First-principles data

As measured, unstrained CuSiO3 (R-3) has a volume of 15.50 Å³/atom (diffraction). Calculations on orthorhombic CuSiO3 [Pmma, No. 51] (-0.8% biaxial strain in the (001) plane) with PET-OMat-S+D3(BJ) (machine-learned potential) (remark: not the ground state) yield a V/N of 12 Å^3/atom.

In the lab, WS2 (phase not stated) at ambient pressure shows a smallest direct gap of 1.93 eV (single crystal, 5 K, exciton transition at K point, optical absorption). Calculations on hexagonal WS2 [P-6m2, No. 187] (at 4.5 GPa) with rev-vdW-DF2 yield a calculated minimum direct energy gap of 1.990 eV.

With TPSS, we obtain for tetragonal Sc4In3N7 [I4mm, No. 107] (remark: doubtful: it includes the strain energy of another functional's geometry) a formation energy of -1.0 eV per atom.

In experiments on unstrained TaCo2Al (Fm-3m), the ordered moment is 0.75 μB (for Co). With GGA-PBEsol, we obtain for L21 TaCo2Al (-1% biaxial strain in the (001) plane) a density of states within about 0.2 eV of the Fermi energy of 0.462 states/eV per atom, a Fermi velocity averaged over the Fermi surface of 2.795 10⁵ m/s, a spin polarization around the Fermi energy of 12.99 %, a largest local magnetic moment (spin contribution) of 0.955 Bohr magnetons, an elastic strain energy of 2.831 meV atom⁻¹ and an average in-plane stress (tensile positive) of -3.046 GPa.

In the lab, unstrained SiO2 (P3221) shows a volume of 12.56 Å³/atom (diffraction). Calculations on SiO2 [Ia-3d] (-1.5% biaxial strain in the (111) plane) with r²SCAN yield a V/N of 17 Å^3/atom.

With MACE-MPA-0 (machine-learned potential), we obtain for CoRh [P4/nmm] an isotropic shear modulus μ (Hill approximation) of 115.8 GPa, a Hill Young's modulus EH of 298.1 GPa, a C11 of 408.0 GPa, a C12 of 102.8 GPa, a C13 of 190.5 GPa and a C33 of 316.3 GPa.

In the lab, unstrained InGaO3 (P63/mmc) shows a volume of 11.42 Å³/atom (diffraction). Calculations on hexagonal InGaO3 [P61, No. 169] (-2% uniaxial strain along [0001]) with r²SCAN yield a V/N of 16 Å^3/atom.

With PET-OMat-S (machine-learned potential), we obtain for rhombohedral Sc4RhCu2In [R-3m, No. 166] (remark: without LO-TO splitting) an ω_max(Γ) of 234 cm-1.

With SevenNet-l3i5 (machine-learned potential), we obtain for orthorhombic Au12Sn3Sb [Fmm2, No. 42] a formation energy of 0.0 eV per atom.

With r²SCAN, we obtain for orthorhombic AuIn5 [Cmmm, No. 65] a density of states within about 0.2 eV of the Fermi energy of 0.456 states/eV per atom.

With GGA-PBEsol, we obtain for tetragonal MnFe4Pd4Ni [P4mm, No. 99] a net spin moment of 1.7 μB per atom.

Calculations on tetragonal Au5Zn3 [P4/mmm, No. 123] (+1% biaxial strain in the (001) plane) with HSE03+SOC yield a density of states within about 0.2 eV of the Fermi energy of 0.198 states/eV per atom.

With PET-OMAD-S (machine-learned potential), we obtain for orthorhombic ordered W0.5Mo0.5NbAs2 [Pmm2, No. 25] an isotropic shear modulus μ (Hill approximation) of 92.45 GPa, a Hill Young's modulus EH of 235.6 GPa, a Poisson's ratio (Hill) of 0.274, a speed of sound (longitudinal, polycrystalline) of 5.543 km/s, a vt (polycrystal) of 3.092 km/s and a ΘD (elastic) of 403.2 K.

Calculations on Hf2Co [I4/mcm] with HSE yield a formation energy of -0.1 eV per atom.

With BEEF-vdW, we obtain for triclinic MoCo3SiGe3 [P1, No. 1] (at 7.5 GPa) a density of states within about 0.2 eV of the Fermi energy of 0.834 states/eV per atom.

Calculations on tetragonal Sr4Li3AgTe4F4 [I-42m, No. 121] with HSE yield a calculated minimum direct energy gap of 3.331 eV.